DFT results

the lutetium yttrium oxide LuYO3 in P3m1 was studied in DFT-PBE, where its V/N equals 13.4 A^3/atom.
Experimentally, NiAl (Pm-3m) has a C44 of 112.1 GPa (B2) and a Poisson's ratio of 0.31 (CsCl type (B2)). B2 NiAl in Pm-3m was studied in DFT-PBEsol, where its elastic constant C44 equals 129.2 GPa, its ν_VRH equals 0.305, its polycrystalline P-wave velocity equals 6.772 km/s, its polycrystalline transverse sound velocity equals 3.585 km/s and its Debye characteristic temperature from elastic data equals 525.3 K.
Experimentally, GaAs (F-43m) has a volume of 22.59 Å³/atom (diffraction). zinc-blende GaAs in F-43m was studied in PET-OMAD-S (machine-learned potential), where its V/N equals 22.7 A^3/atom.
the sodium cobalt fluoride NaCoF4 in Cmmm (biaxially strained by -0.5% in the (001) plane) was studied in MACE-MPA-0 (machine-learned potential), where its strain energy per atom equals 0.162 meV/atom and its average in-plane stress (tensile positive) equals -0.372 GPa.
Within DFT-PBEsol, L21 CrCo2Al (biaxially strained by +1.6% in the (001) plane) is found to have an average DOS within approximately ±0.2 eV of the Fermi level of 0.978 states/eV per atom, a mean magnitude of the group velocity on the Fermi surface of 1.247 10⁵ m/s, a spin polarization near the Fermi level of 99.28 %, a largest single-site spin moment (m_max) of 1.526 μB, a strain energy per atom of 4.173 meV/atom and an average in-plane stress (tensile positive) of 3.611 GPa.
SnGe3S4 in Cmmm was studied in DFT-PBE, where its V/N equals 21.2 A^3/atom.
In experiments on MgZnGa4O8 (alloy, Fd-3m), the band gap is 4.75 eV (optical absorption). Within mBJ, the magnesium zinc gallium oxide MgZnGa4O8 in F-43m is found to have a calculated Eg^dir of 4.892 eV.
Mo3Cr3Pb2 intermetallic in R32 was studied in DFT-r2SCAN (remark: doubtful), where its net magnetization equals 0.76 μ_B/atom.
InGa3Se3S in P3m1 was studied in r2SCAN+rVV10, where its harmonic mean of the directional hole effective masses equals 0.317 m₀, its shear modulus (VRH average) equals 19.25 GPa, its VRH-averaged elastic modulus E equals 47.97 GPa, its elastic constant C11 equals 96.49 GPa and its elastic constant C12 equals 27.99 GPa.
Within DFT-PBE, Ta2NbAsO10 in Amm2 (biaxially strained by -1.5% in the (001) plane) is found to have a longest O–neighbour distance in the first coordination sphere of 1.987 Å and a strain along the (001) plane normal of 0.978 %.
Within PET-OMAD-S (machine-learned potential), TiTaRe2 in Pmmm is found to have a shear modulus (VRH average) of 88.28 GPa, a VRH-averaged elastic modulus E of 236.7 GPa, a ν_VRH of 0.341, a polycrystalline P-wave velocity of 4.738 km/s, a polycrystalline transverse sound velocity of 2.328 km/s and a Debye characteristic temperature from elastic data of 313.4 K.
Within PBE+U, the manganese cobalt oxide MnCo4O5 in P3m1 is found to have an a-axis lattice constant of 3.308 Å and a unit-cell edge length c of 26.53 Å.
Within DFT-PBEsol, the mercury telluride HgTe in P3_221 is found to have a structural energy difference relative to the P3121 form of -0.65 meV/atom.
Within DFT-PBEsol, LiInO2 in I41/amd (+1.5% biaxial strain in the (001) plane) (remark: without LO-TO splitting) is found to have a maximum zone-center phonon frequency (no LO-TO splitting) of 503 cm-1.
Within rev-vdW-DF2, W3MoSe5Te3 in P3m1 (-0.5% biaxial strain in the (0001) plane) is found to have an a-axis lattice constant of 3.376 Å, a unit-cell edge length c of 27.03 Å, a density ρ of 8.869 g/cm3, an average nearest-neighbour interatomic distance of 2.610 Å, a minimum first-shell distance around Te of 2.720 Å and a longest Te–neighbour distance in the first coordination sphere of 2.728 Å.
rock salt TiN in Fm-3m was studied in DFT (LDA), where its average DOS within approximately ±0.2 eV of the Fermi level equals 0.422 states/eV per atom and its mean magnitude of the group velocity on the Fermi surface equals 7.053 10⁵ m/s.